DFT results

According to r2SCAN+rVV10, Na1 O6 Sc1 Se2 (space group Pnma) has a volume of 14 Å³/atom. In the lab, it shows a volume of 14.24 Å³/atom (298 K, diffraction).